Compound & Space group & Method & Remark & Maximum zone-center phonon frequency (no LO-TO splitting) [1/cm] & expt. \\
\hline
Al$_{6}$Cu$_{3}$Ni & P3m1 & EAM (force field) & without LO-TO splitting & 308 & - \\
Co$_{2}$Fe$_{5}$Mn & Cmm2 & MACE-MPA-0 (machine-learned potential) & without LO-TO splitting & 262 & - \\
La2Pd6In & P-3m1 & PET-MAD-S 1.6 (machine-learned potential) & without LO-TO splitting & 219 & - \\
Ga4Se3S & C2/m & MACE-MPA-0+D3(BJ) (machine-learned potential) & without LO-TO splitting & 311 & Ga4Se3S (alloy, P-6m2): highest zone-centre phonon 324.9 cm⁻¹ (300 K, Raman scattering) \\
Cl$_{6}$InMgV & P312 & PBEsol & without LO-TO splitting & 329 & - \\
KGeTe3 & P-1 & PBEsol & without LO-TO splitting & 236 & - \\
Br$_{2}$Po$_{2}$Th & C2/m & PBEsol & without LO-TO splitting & 165 & - \\
CoGeSc & P-62m & MACE-MPA-0 (machine-learned potential) & without LO-TO splitting & 286 & - \\
Pd$_{2}$Pt$_{3}$Zn$_{4}$ & P-3m1 & PET-MAD-S 1.6 (machine-learned potential) & without LO-TO splitting & 218 & - \\
WMoS2Te2 & Pm & rev-vdW-DF2 & without LO-TO splitting & 394 & - \\
GeTaTi & I4/mmm & PET-OMat-S (machine-learned potential) & without LO-TO splitting & 250 & - \\
BrF$_{2}$HgRb & P2$_{1}$/m & PET-MAD-S 1.6 (machine-learned potential) & without LO-TO splitting & 404 & - \\
CoNi$_{2}$ & P-3m1 & PET-OMat-S (machine-learned potential) & without LO-TO splitting & 270 & - \\
As$_{2}$Rh$_{2}$Y & P4/nmm & PBEsol & without LO-TO splitting & 294 & - \\
Cu$_{2}$Ti & P6/mmm & EAM (force field) & without LO-TO splitting & 238 & - \\
AlCo$_{2}$Si & Fm-3m & r²SCAN & without LO-TO splitting & 377 & - \\
AgBiSTe & P4/nmm & PBEsol & without LO-TO splitting & 291 & - \\
VRuO3 & P-1 & SevenNet-0 (machine-learned potential) & without LO-TO splitting & 504 & - \\
AgGaZn$_{2}$ & P4/mmm & PBEsol & without LO-TO splitting & 192 & - \\
Ag$_{2}$Al$_{2}$Ba & I4/mmm & MACE-MPA-0 (machine-learned potential) & without LO-TO splitting & 228 & - \\
Pd$_{2}$Pt$_{7}$ & P-31m & PBEsol & without LO-TO splitting & 198 & - \\
TaPd3 & P21/m & PET-MAD-S 1.6 (machine-learned potential) & without LO-TO splitting & 220 & - \\
Al$_{4}$CuRu & P4/nbm & PET-OMAD-S (machine-learned potential) & without LO-TO splitting & 356 & - \\
Ga$_{4}$PdPtSc$_{2}$ & Amm2 & PET-OMAD-S (machine-learned potential) & without LO-TO splitting & 235 & - \\